Calculated properties

crystal  symmetry  system  functional  remark  result  measured
monoclinic GaAl3As2SbP  Pm, no. 6  neutral point defect As_i, supercell of 32 atoms  DFT (LDA)  doubtful  total spin moment per cell 0.331 Bohr magnetons; maximum atom-resolved spin moment 0.157 Bohr magnetons  -
cubic MnTe2  Pa-3, no. 205  -  revPBE  -  density of states within about 0.4 eV of the Fermi energy 0.674 states/eV per atom; spin polarization ratio near the Fermi energy -16.00 %; maximum atom-resolved spin moment 3.381 Bohr magnetons  ordered moment = 5 μB (cubic, for Mn, 4.2 K)
rhombohedral Mg2Zn3O5  R3m, no. 160  point defect N_O (site 2 of 5), sublattice concentration 1/15  DFT-PBE  -  a 3.269 Å; c 39.93 Å; ⟨dNN⟩ (dopant site, 4-fold coordination) 1.984 Å; volumetric strain based on volume per atom 0.132 %  -
CdH2  Fm-3m  (111) surface, 8.8 Å film  DFT-r2SCAN  doubtful  work function Φ 4.46 eV  -
B1 ZnO(110) surface  -  13.8 Å thick film  PBE+D3  -  calculated E_gap 0.00 eV  bulk ZnO (hexagonal): band gap = 3.3 eV (4 K, direct)
monoclinic GaAlO3(001) surface  C2/m, no. 12  16.7 Å thick film  HSE06@PBE  -  calculated direct gap Eg,dir 3.733 eV  GaAlO3 (alloy, R-3c): band gap = 6.45 eV (film, XPS energy-loss onset)
orthorhombic Zr3NbO8  Pmm2, no. 25  neutral point defect Vac_O (site 2 of 6), supercell of 24 atoms  DFT-PBE  doubtful  density of states within about 0.4 eV of the Fermi energy 0.312 states/eV per atom  -
Cd2SSe  P4/mmm  (110) surface, 8.3 Å film  DFT-PBEsol  doubtful  density of states within about 0.2 eV of the Fermi energy 0.114 states/eV per atom  -
monoclinic GeSi2N4(010) surface  P21/m, no. 11  7.4 Å thick film  r²SCAN+D3(BJ)  -  electron affinity 4.77 eV  -
SrMn2As2  P-3m1  (11-20) surface, 5.9 Å film  DFT-PBE  not the ground state  density of states within about 0.2 eV of the Fermi energy 0.587 states/eV per atom; spin polarization ratio near the Fermi energy 31.78 %; maximum atom-resolved spin moment 3.180 Bohr magnetons  -
MoN  P63/mmc  Sb substituting for Mo (site 2 of 2), 25% Sb  SCAN  -  density of states within about 0.4 eV of the Fermi energy 0.271 states/eV per atom  -
monoclinic BiSbTe3  P2/m, no. 10  -  PBE+D3(BJ)  -  avg. interlayer spacing 10.03 Å  -